According to r2SCAN+rVV10, HgSbAsS4 (P1) has a volume of 24 A^3/atom.

At the r2SCAN meta-GGA level, Ba7B16O31 (C2) (remark: without LO-TO splitting) shows a highest Γ-point phonon frequency of 1564 cm^-1.

At the GGA-PBE level, tetragonal AlHYbZn (P4/nmm, #129) shows a volume of 16 A^3/atom.

According to anisotropic Eliashberg theory in PBEsol, BaSn (Cmcm) has a superconducting critical temperature Tc (anisotropic Migdal–Eliashberg) of 0.0 K.

According to the Bethe-Salpeter equation (on r2SCAN's bands), SbOCl (Pnma) has a BSE-calculated electron–hole binding energy of the lowest-lying spin-singlet exciton of 0.501 eV and an exciton singlet–triplet splitting of 359.1 meV.

According to r2SCAN meta-GGA, orthorhombic Be2CaCu2Pd (Cmmm, #65) has a volume of 14 A^3/atom.

According to r2SCAN+rVV10, monoclinic Au3RhSn4 (P2/m, #10) has a spectrally averaged (700–1350 nm) volume-normalised absorption of a small nanosphere in water of 4.1 μm² per μm³ and a spectrally averaged (400–700 nm) volume-normalised absorption of a small nanosphere in water of 14.4 μm² per μm³.

At the r2SCAN meta-GGA level, orthorhombic AlBa3Sb3 (Cmce, #64) shows a volume of 39 A^3/atom.

According to r2SCAN+rVV10, Al5Sb3Te2 (P3m1) has a ΔHf of -0.3 eV atom⁻¹.

According to GGA-PBEsol, Li2HgBr4 (Pc) has a volume of 28 A^3/atom.

According to r2SCAN meta-GGA, GdF3 (Pmmn) (remark: the magnetic order is undecided) has a max. atomic moment of 6.89 μ_B, a spontaneous magnetization of 1.70 T and an energy by which FM order is favored over the best competing order of 0.0 meV per magnetic atom. In the lab, GdF3 (Pnma) shows a saturation moment per atom of 1.75 μB (powder, 2 K, VSM magnetometry).

At the GGA-PBEsol level, NaSrBrCl2 (P63mc) shows a maximum longitudinal piezoelectric constant e33 of 0.62 C/m2, a maximum longitudinal piezoelectric strain coefficient of 53.6 pC/N, a maximum longitudinal piezoelectric voltage coefficient of 535.0 mV m/N, a maximum shear-mode piezoelectric charge coefficient of 51.3 pC/N, a hydrostatic piezoelectric coefficient dh of 28.5 pC/N and a largest squared coupling factor of the longitudinal thickness mode of 21.7 %.